DFT results

Hf₄Mn (#87) by GGA-PBEsol => formation energy -0.1 eV per atom
InPS3Se (P1) by HSE => calculated band gap 3.2 eV
GeSi2 (Imma) by N12-SX => calculated smallest direct gap 1.706 eV
ordered MgS₀.₅Te₀.₅ (#160) by GLLB-SC => calculated smallest direct gap 3.381 eV
CsPbAlCl₆ (#149) by MACE-MPA-0+D3(BJ) (machine-learned potential) => volume 34 Å³ per atom
FrAu₂CuSe₂ (#12), +1% uniaxial strain along [010] by GGA-PBEsol (remark: doubtful) => static dielectric constant 9
WCo₃Al₂ (#123), -0.75% biaxial strain in the (001) plane by GGA-PBEsol => volume 12 Å³ per atom
ordered Ga₀.₅Al₀.₅O (#166), +2.4% uniaxial strain along [1-100], other dimensions held by PET-MAD-S 1.6 (machine-learned potential) (remark: without LO-TO splitting) => highest zone-center phonon 759 cm⁻¹
Sc₄NbV₃Si₄ (#121) by GGA-PBEsol => volume 17 Å³ per atom
ordered Ga₀.₂₅Al₀.₇₅N (#121) by DFT-LDA => calculated smallest direct gap 3.370 eV; vs expt.: Ga0.25Al0.75N (alloy, P63mc): band gap 5.2 eV (film, doped, 295 K, photoluminescence)
Fe3Pt3Sb2As (P-6), on the lattice of Fe3Ni3Sb2As by HSE => density of states within about 0.2 eV of the Fermi level 0.287 states/eV per atom, spin polarisation near the Fermi level -3.00 %, largest spin moment on one atom 2.971 μB
TiMo₃S₄Te₄ (#156), +1% uniaxial strain along [11-20], other dimensions held by rVV10 => calculated band gap 0.0 eV
CsAgCdO2 (C2/m), on the lattice of CsNaCdO2 by HSE => lowest optical phonon at the zone centre (negative if imaginary) 22.13 cm⁻¹
Hf₂ZrSnSe₂S₆ (#8) by HSE => calculated band gap 0.5 eV
FrAgCu₂Se₂ (#12), -1% biaxial strain in the (010) plane by r²SCAN => volume 32 Å³ per atom
Ti₂VC₃ (#164) by WC => formation energy -0.8 eV per atom